DFT (r2SCAN) run on W3MoGeSi7 [Pmm2, No. 25], V(Si) (q = 0) center (site 4 of 5), supercell size: 24 atoms finished: density of states within about 0.4 eV of the Fermi level = 0.327 states/eV per atom
WC run on Ta2W2CN3 [Cmm2], neutral W-on-Ta antisite, 32-atom cell finished: density of states within about 0.4 eV of the Fermi level = 0.273 states/eV per atom
DFT (PBE) run on MnTe [P-3m1, No. 164], biaxially strained by -3% in the (0001) plane finished: density of states within about 0.4 eV of the Fermi level = 0.296 states/eV per atom, largest spin moment on one atom = 3.911 μB; vs lab value: unstrained MnTe (hexagonal NiAs type, P63/mmc): ordered moment 4.8 μB (for Mn, neutron diffraction)
revPBE run on β-NiAs2, Mn(Ni) center, 25% Mn substitution finished: density of states within about 0.4 eV of the Fermi level = 0.417 states/eV per atom
DFT-LDA run on Mn [Fm-3m], neutral C interstitial, 27-atom cell (remark: doubtful) finished: density of states within about 0.4 eV of the Fermi level = 1.396 states/eV per atom
DFT (r2SCAN) run on W2AlN [P6_3/mmc, No. 194], W(Al) (q = 0) center, supercell size: 32 atoms finished: density of states within about 0.4 eV of the Fermi level = 0.552 states/eV per atom
DFT (r2SCAN) run on beta-Ti3Au [Pm-3n, No. 223], Hf(Ti) center, 4.17% Hf substitution finished: density of states within about 0.4 eV of the Fermi level = 1.000 states/eV per atom
DFT (PBE) run on ReMoO6 [P4mm, No. 99] (remark: doubtful) finished: density of states within about 0.4 eV of the Fermi level = 0.166 states/eV per atom
optB88-vdW run on LiTi3S6 [P-3m1, No. 164], vanadium dopant on a Ti site (site 1 of 2), 1 of 12 replaced finished: density of states within about 0.4 eV of the Fermi level = 0.370 states/eV per atom, spin polarisation near the Fermi level = 15.00 %, net spin moment of the cell = 2.183 μB, largest spin moment on one atom = 1.657 μB
DFT (PBEsol) run on fluorite-type LuH2 [Fm-3m, No. 225], Y(Lu) center, 1 of 8 replaced finished: density of states within about 0.4 eV of the Fermi level = 0.197 states/eV per atom
DFT (r2SCAN) run on TiSe [P6_3/mmc, No. 194], V(Se) (q = 0) center, supercell size: 36 atoms finished: density of states within about 0.4 eV of the Fermi level = 0.694 states/eV per atom
DFT (PBE) run on HfTiGe2Si2 [F222, No. 22], W(Hf) center, 16.7% W substitution finished: density of states within about 0.4 eV of the Fermi level = 0.332 states/eV per atom
DFT (PBE) run on Co2Cu [P-3m1, No. 164], Fe(Co) center (site 1 of 4), 12.5% Fe substitution finished: density of states within about 0.4 eV of the Fermi level = 0.838 states/eV per atom, spin polarisation near the Fermi level = -54.98 %, net spin moment of the cell = 13.51 μB, largest spin moment on one atom = 2.330 μB
BLYP run on fcc Au, C(i) (q = 0) center, supercell size: 27 atoms (remark: doubtful: the k-mesh, or the interpolation on it, may be too coarse) finished: density of states within about 0.4 eV of the Fermi level = 0.323 states/eV per atom
rev-vdW-DF2 run on tetragonal FeTe [P4/nmm], neutral Te vacancy, 32-atom cell finished: density of states within about 0.4 eV of the Fermi level = 0.792 states/eV per atom, spin polarisation near the Fermi level = 1.24 %, net spin moment of the cell = 32.47 μB, largest spin moment on one atom = 2.267 μB
DFT (PBEsol) run on WMo [Cmmm, No. 65], Nb(Mo) center, 6.25% Nb substitution finished: density of states within about 0.4 eV of the Fermi level = 0.534 states/eV per atom